DFT results

LDA run on LaFeO3 (R-3c) (remark: doubtful: it includes the strain energy of another functional's geometry) finished: formation energy per atom = -2.8 eV/atom; vs measured: LaFeO3 (Pnma): formation enthalpy -1351 kJ/mol (compiled experimental thermochemistry)